{"compound": "MnFe₂CoGe₂", "space_group": "P3m1", "method": "PBEsol", "magnetic moment [μB per atom]": 0.67}
{"compound": "MnPtNi₆", "space_group": "Pmm2", "method": "PBEsol", "magnetic moment [μB per atom]": 0.92}
{"compound": "TaV₃O₈", "space_group": "Cmmm", "system": "biaxially strained by +1.6% in the (100) plane, cell otherwise fixed", "method": "PBE", "magnetic moment [μB per atom]": 0.33}
{"compound": "Fe₄Hf₄Ge₇", "space_group": "I4/mmm", "method": "PBE", "magnetic moment [μB per atom]": 0.14}
{"compound": "FeCoNi", "space_group": "P3m1", "system": "biaxially strained by +1.5% in the (0001) plane, cell otherwise fixed", "experiment": "unstrained Fe0.333Co0.333Ni0.333 (alloy, Fm-3m): saturation moment per atom 1.702 μB (5 K, SQUID magnetometry)", "method": "PBE", "magnetic moment [μB per atom]": 1.62}
{"compound": "LiVC₂O₆", "space_group": "R32", "method": "PBE", "magnetic moment [μB per atom]": 0.20}
{"compound": "LiScNiF₆", "space_group": "P321", "method": "PBE+U", "magnetic moment [μB per atom]": 0.22}
{"compound": "FePt", "space_group": "Pm3̄m", "experiment": "FePt (L1_0, P4/mmm): saturation moment per atom 1.7 μB (approximate value, magnetometry)", "method": "AM05", "remark": "not the ground state", "magnetic moment [μB per atom]": 1.72}
{"compound": "K₆MnO₄", "space_group": "P6₃mc", "system": "AFM, alternating (0001) planes", "method": "PBE+U", "magnetic moment [μB per atom]": 0.00}
{"compound": "BaTi₂Sb₂S", "space_group": "P4/mmm", "method": "WC", "magnetic moment [μB per atom]": 0.25}
{"compound": "L12 Ni₃Pt", "space_group": "Pm3̄m", "experiment": "saturation moment per atom 0.415 μB (Cu3Au type, 0 K, ordered state)", "method": "r2SCAN", "magnetic moment [μB per atom]": 0.71}
{"compound": "MnFeNi₂", "space_group": "Pmmm", "system": "biaxial ε_∥ = +1%, (100) plane", "method": "PBEsol", "magnetic moment [μB per atom]": 1.87}